First-principles data

cubic barium zirconium oxide in Pm-3m by r2SCAN meta-GGA -> lowest zone-centre optic mode frequency (negative when imaginary) 104.3 cm-1, one-third of the trace of the high-frequency dielectric tensor 4.483, directionally averaged long-wavelength refractive index 2.117, double refraction (n_e − n_o) 0.000 [observed: electronic permittivity = 4]
TaNbVWTe8 in Cm, +3% biaxial strain in the (100) plane by rVV10 (remark: doubtful) -> magnetic moment per atom 0.14 μ_B/atom
RbKCuP in P21/m by DFT (PBEsol) -> atomic volume 26.8 Å³ per atom
ZrV4Se10 in P-3m1 by rVV10 -> calculated E_g 0.00 eV
Ti2Co5NiAl4 in I4/mmm by HSE12s -> atomic volume 11.8 Å³ per atom
Tl2Sc2Bi2S in I4/mmm by r2SCAN+rVV10 -> atomic volume 29.5 Å³ per atom
wurtzite InP in P63mc, +2.25% shear strain between [0001] and [1-100] by DFT (PBEsol) -> hole effective mass (harmonic mean over directions) 0.147 m₀, energy relative to the unstrained structure 1.061 meV per atom, τ 0.600 GPa [observed: InP (P63mc): hole mass = 0.81 m_e (nanostructure, along c, magneto-photoluminescence up to 29 T)]
Mg2Lu2O5 in P63/mmc by DFT (PBEsol) -> stiffness matrix element C13 65.57 GPa, stiffness matrix element C33 215.2 GPa, stiffness matrix element C44 50.81 GPa, median optical excitation energy 8.669 eV, ν_VRH 0.323, polycrystalline P-wave velocity 5.584 km/s
Sn2TiO4 in P42/mbc, +1.5% biaxial strain in the (001) plane by DFT (PBEsol) -> calculated lowest direct bandgap 1.146 eV [observed: Sn2TiO4 (P42/mbc): optical gap = 1.5 eV (roughly, the onset of the photovoltage, at an unstated temperature, by surface photovoltage spectroscopy, on a powder)]
Mo4Se2TeS5 in Cm by r2SCAN+rVV10 -> bulk elastic modulus 43 GPa
CoNi5S8 in F-43m, +2.4% uniaxial strain along [110], other dimensions held by WC -> density of states within about 0.4 eV of the Fermi energy 0.612 states/eV per atom
HfSSe in P63mc, -0.75% uniaxial strain along [1-100] by r2SCAN+rVV10 -> energy relative to the unstrained structure 0.606 meV per atom, σ (uniaxial, tension positive) -1.000 GPa
Nb5Ag3 in Cmm2, on the lattice of W5Ag3 by r2SCAN meta-GGA -> density of states within about 0.2 eV of the Fermi energy 0.740 states/eV per atom
V4AuAlSi2 in P-6m2 by HSE06 hybrid DFT -> density of states within about 0.2 eV of the Fermi energy 0.356 states/eV per atom, G_H 50.59 GPa, Hill-averaged Young's modulus 135.6 GPa, stiffness matrix element C11 174.5 GPa, stiffness matrix element C12 118.3 GPa, stiffness matrix element C13 115.1 GPa
Hf3C2Sb in P63/mmc, +1.5% biaxial strain in the (0001) plane by DFT (PBEsol) -> density of states within about 0.4 eV of the Fermi energy 0.350 states/eV per atom, energy relative to the unstrained structure 7.158 meV per atom, average in-plane stress (tensile positive) 4.921 GPa
TaPt3 in I4/mmm by HSEsol (remark: without LO-TO splitting) -> maximum zone-center phonon frequency (no LO-TO splitting) 192 cm-1
PbHfS3 in R3c, -2.4% biaxial strain in the (0001) plane by HSE06 hybrid DFT -> atomic volume 23.3 Å³ per atom [observed: unstrained PbHfS3 (Pnma): volume = 23.40 Å³/atom (diffraction)]
BaSnCl4 in P4/mmm by SCAN -> atomic volume 29.9 Å³ per atom
CaPbC2O6 in R-3 by PBE0-1/3 -> optical absorption threshold at 10 per micron 7.272 eV, R(589 nm) 6.680 %, index of refraction at 589 nm 1.697, imaginary refractive index (589 nm) 0.000, index of refraction at 193 nm 1.993, imaginary refractive index (193 nm) 0.000
Cd4HgSeTe4 in I4mm by DFT-LDA -> atomic volume 25.8 Å³ per atom
HfTiRhAg3 in P4mm by v2-sregTM -> calculated E_g 0.00 eV
Cd4ZnS5 in I-4m2, -2.4% biaxial strain in the (001) plane by HSE06 hybrid DFT -> optical absorption threshold at 10 per micron 3.597 eV, R(589 nm) 17.61 %, index of refraction at 589 nm 2.446, index of refraction at 193 nm 3.040, imaginary refractive index (193 nm) 1.153
fcc copper by GFN1-xTB (tight binding) -> atomic volume 14.0 Å³ per atom [observed: volume = 11.58 Å³/atom (diffraction)]
Ti2MnRh2AuGa2 in P-4m2 by DFT (PBEsol) -> calculated E_g 0.00 eV